At the r2SCAN level, orthorhombic ScB2N3 in Cmc21 shows a crystallographic density Dx of 3.45 g/cm^3 and a cohesion energy of 6.45 eV per atom. According to r2SCAN, NaNO3 in C2/c has a crystallographic density Dx of 2.22 g/cm^3 and a cohesion energy of 3.85 eV per atom. In the lab, NaNO3 (R-3c) shows a density of 2260 kg/m³ (solid) and a cohesive energy of 1795.4 kJ/mol (enthalpy of atomisation at 298 K). At the r2SCAN level, monoclinic AlSI in P2/c shows a magnetization M of 0.00 μB/atom. At the r²SCAN+U level, trigonal FeAl2F9 in P-3m1 shows a crystallographic density Dx of 3.10 g/cm^3 and an energy relative to competing phases of 25 meV atom⁻¹. At the r²SCAN+rVV10 level, Rh3Te8 in R-3 shows an E_f of -0.41 eV per atom. At the PBE level, trigonal Hf2ZrS6 in P-31m shows a mean atomic volume of 26.5 Å^3/atom. According to HSE06, monoclinic Pb(BF4)2 in C2/m has a calculated direct band gap of 7.90 eV, a crystallographic density Dx of 4.68 g/cm^3 and an energy relative to competing phases of -69 meV atom⁻¹. At the derived from the RPA on formation and cohesion (on PBEsol's orbitals) level, orthorhombic Sr2CeO4 in Pbam shows a ΔEf per O atom (RPA) of -5.73 eV. According to r²SCAN+U, monoclinic BaCoO3 in C2/c has a crystallographic density Dx of 6.08 g/cm^3 and an energy relative to competing phases of -33 meV atom⁻¹. Experiment gives BaCoO3 (BaNiO3 type, P63/mmc) a density of 6.1 g/cm³. According to HSE06, triclinic Cr3O4 in P-1 has a maximum on-site magnetic moment of 3.02 μ_B, a saturation magnetic polarisation Js of 0.00 T and an energy gain of the FM state over the most stable alternative spin configuration of -92 meV per magnetic atom. According to HSE06, trigonal HfSeS in P-3m1 has a calculated direct band gap of 2.41 eV. At the r2SCAN level, orthorhombic CsReON2 in Pbcm shows a crystallographic density Dx of 5.63 g/cm^3 and a cohesion energy of 4.98 eV per atom. According to r²SCAN+U, tetragonal Rb2VCl4F in P4/mmm has a bulk modulus B of 19 GPa. According to r²SCAN+rVV10, tetragonal HgPdF4 in I4/mcm has a crystallographic density Dx of 7.81 g/cm^3, an energy relative to competing phases of 22 meV atom⁻¹ and a cohesion energy of 2.98 eV per atom. At the r2SCAN level, tetragonal Os3Al4Si in P4/mmm shows an elastic shear modulus of 109.2 GPa and a Young's modulus of elasticity of 282 GPa. At the r2SCAN level, cubic Rb2PtHg in Fm-3m shows a crystallographic density Dx of 7.09 g/cm^3 and a cohesion energy of 1.93 eV per atom. At the HSE06 level, α-CuInSe2 shows a calculated direct band gap of 0.84 eV and a crystallographic density Dx of 5.61 g/cm^3. In experiments on it, the band gap is 1.05 eV (chalcopyrite, direct) and the density is 5.77 g/cm³ (chalcopyrite). According to r²SCAN+rVV10, monoclinic HgTe in P2/c has an E_f of -0.13 eV per atom. As measured, HgTe (F-43m) has a formation enthalpy of -7.6 kcal/mol (298 K). According to HSE06, CsHgSF in C2/m has a magnetization M of 0.00 μB/atom. According to r2SCAN, kesterite-type Cu2ZnSnS4 has a bulk modulus B of 77 GPa. Experiment gives it a bulk modulus of 74 GPa (ordered kesterite, 300 K, high-pressure powder XRD). According to r²SCAN+U, orthorhombic LiCrTiO4 in Imma has a magnetization M of 0.00 μB/atom. At the derived from the filling of voids (a learned potential's choice of filling) level, triclinic Mo2O3(PO4)2 in P-1 (element: Li) shows a theoretical specific capacity for lithium insertion of 61 mAh/g. At the r2SCAN level, Cs2MgSn3O8 in R-3m shows a crystallographic density Dx of 5.28 g/cm^3, an energy relative to competing phases of -31 meV atom⁻¹ and a cohesion energy of 4.55 eV per atom. At the r2SCAN level, Ti3Rh3Ga2Si in P-62m shows a magnetization M of 0.00 μB/atom. At the r2SCAN level, CaMg4O5 in R-3m shows a crystallographic density Dx of 3.56 g/cm^3 and a cohesion energy of 5.27 eV per atom. According to r2SCAN, hexagonal Ni2SeS in P-6m2 has a crystallographic density Dx of 6.28 g/cm^3, an energy relative to competing phases of 14 meV atom⁻¹ and a cohesion energy of 4.10 eV per atom. According to r²SCAN+rVV10, tetragonal BaAu2O4 in I41/a has a crystallographic density Dx of 9.35 g/cm^3, an energy relative to competing phases of -221 meV atom⁻¹ and a cohesion energy of 4.29 eV per atom. At the HSE06 level, Ca3MgPb2 in I-42d shows a calculated direct band gap of 1.07 eV. According to r2SCAN, BaFe2Se4 in I4/m has a mean atomic volume of 26.1 Å^3/atom. At the HSE06 level, trigonal K2AgSbI6 in P-3 shows a calculated VBM–CBM gap of 3.03 eV. According to PBE, orthorhombic BeCO3 in Pma2 has an E_f of -1.93 eV per atom. When BeCO3 (phase not stated) is measured, the formation enthalpy is -234.6 kcal/mol, or -2.035 eV/atom (298 K). According to r2SCAN, cubic ZrFeCoAl in F-43m has a magnetization M of 0.00 μB/atom.